Mg2SnSiN4 (I-4)
functional: HSE06@PBE
calculated widest gap near the Fermi level: 3.226 eV
calculated gap between filled and empty levels: 3.226 eV

InAl2Sb3 (I-4m2), (100) surface, 11.1 Å film
functional: HSE06
electron affinity: 3.96 eV

Sc4AlGaN6 (Cm)
functional: SevenNet-l3i5 (machine-learned potential)
energy of formation: -1.45 eV per atom

TiSnSe2Te2 (Pm), neutral antisite Sn on the Ti sublattice, pure-element reservoirs, 24-atom supercell
functional: rev-vdW-DF2
defect formation energy: 2.16 eV

BiScSe2Te (R3m)
functional: HSE06
calculated smallest direct gap: 1.055 eV

W (Im-3m)
functional: PBE
density of states within about 0.4 eV of the Fermi level: 0.478 states/eV per atom
shear modulus (Hill average): 147.3 GPa
Young's modulus (Hill average): 380.5 GPa
elastic constant C11: 512.2 GPa
elastic constant C12: 200.9 GPa
elastic constant C44: 142.0 GPa
expt.: shear modulus = 151.4 GPa (single crystal), Young's modulus = 410 GPa (bcc, 293 K), C11 = 522.4 GPa (single crystal, 300 K), C12 = 201 GPa (single crystal), C44 = 151.4 GPa (cubic, single crystal, 293 K)

Au2InGa2 (P63/mmc), (0001)-oriented surface, film 19.7 angstroms in thickness
functional: PBEsol
remark: doubtful: it includes the strain energy of another functional's geometry
surface energy: 0.79 J/m²

As4S3Se3 (Cm), sheet, 2 layers
functional: PBE+D4
calculated smallest direct gap: 0.886 eV

perovskite KNiF3 (Pm-3m)
functional: PBEsol
largest spin moment on one atom: 1.735 μB
expt.: ordered moment = 1.9 μB (perovskite, for Ni, neutron diffraction)

ordered Sc0.5In0.5N (C2/m), (010)-oriented surface, film 6.4 angstroms in thickness
functional: LDA
ionization potential: 4.64 eV

fluorite SrF2 (Fm-3m), (110)-oriented surface, film 6.0 angstroms in thickness
functional: LDA
ionization potential: 6.58 eV
expt.: SrF2 (Fm-3m): ionisation energy = 10.96 eV (printed as work function, Fermi energy plus half the gap)

FeB (Cmcm), (001) surface, 5.9 Å film
functional: PET-OMat-S (machine-learned potential)
surface energy: 3.04 J/m²

marcasite-type FeSe2, (010)-oriented surface, film 17.4 angstroms in thickness
functional: r2SCAN+rVV10
remark: doubtful: it includes the strain energy of another functional's geometry
surface energy: 1.35 J/m²

ordered Hf0.5Zr0.5S2 (P2/m), isolated sheet, N = 2 layers
functional: HSE06@PBE
ionization potential: 6.89 eV

HfVSe4 (P21/c), (001) surface, 11.9 Å film
functional: PBEsol
work function: 5.10 eV

Na6O2BrCl (Fm-3m)
functional: r2SCAN
remark: doubtful: it includes the strain energy of another functional's geometry
energy of mixing from Na3OCl and Na3OBr in the Pm-3m structure: 1.047 meV/atom

MnFe2Ni3 (Pmmm)
functional: PBEsol
energy of formation: -0.01 eV per atom

W3MoSSe7 (P3m1), neutral Se vacancy (site 7 of 7), pure-element reservoirs, 36-atom supercell
functional: PET-MAD-S 1.6+D3(BJ) (machine-learned potential)
defect formation energy: 3.44 eV

Cs2FI (P4/mbm), (100)-oriented surface, film 8.7 angstroms in thickness
functional: PBEsol
ionization potential: 3.44 eV

Zn6P3I2Br (P31m)
functional: PBEsol
transverse speed of sound in a polycrystal: 1.785 km/s
elastic Debye temperature: 203.9 K

WC-type NbN, (0001) biaxial strain, ε_∥ = -0.8%
functional: PBEsol
density of states within about 0.4 eV of the Fermi level: 0.125 states/eV per atom

SC16 GaAs, (001)-oriented surface, film 10.6 angstroms in thickness
functional: r2SCAN
electron affinity: 4.14 eV
expt.: GaAs (F-43m): electron affinity = 4.07 eV (300 K)

CoRu3 (Pm-3m)
functional: AM05
remark: doubtful: it includes the strain energy of another functional's geometry
energy of formation: 0.15 eV per atom

Fe2O3 (R-3c), (0001)-oriented surface, film 4.4 angstroms in thickness
functional: PBEsol
remark: doubtful
density of states within about 0.2 eV of the Fermi level: 0.822 states/eV per atom
spin polarisation near the Fermi level: 26.37 %
largest spin moment on one atom: 2.404 μB

t-HfO2, (100)-oriented surface, film 3.6 angstroms in thickness
functional: LAK
ionization potential: 6.45 eV

Ga2O3, (100)-cut slab, around 12 angstroms thick, outermost gallium swapped out for aluminum
functional: HSE06
calculated smallest direct gap: 4.090 eV

Ca2Zn2S3Se (P3m1), (11-20)-oriented surface, film 8.3 angstroms in thickness
functional: CHGNet 0.3.0 (machine-learned potential)
surface energy: 0.28 J/m²

InAl2BP4 (P3m1), (11-20) surface, 7.5 Å film
functional: PBEsol
calculated smallest direct gap: 1.319 eV

GeSi9 (R3m)
functional: vdW-DF-C09
remark: doubtful: it includes the strain energy of another functional's geometry
energy of formation: 0.01 eV per atom

ZnSiCS (R3m), substitutional As impurity at the C site, substitution level 1/7
functional: r2SCAN
remark: doubtful: it relaxed to a cell whose proportions differ from the given one's by over 8%
substitution energy: -1.25 eV

NbVO5 (Cm), (010)-oriented surface, film 9.2 angstroms in thickness
functional: HSE06
electron affinity: 4.57 eV

PbF2 (Fm-3m), (111) surface, 13.8 Å film
functional: LDA
remark: doubtful: it includes the strain energy of another functional's geometry
surface energy: 0.30 J/m²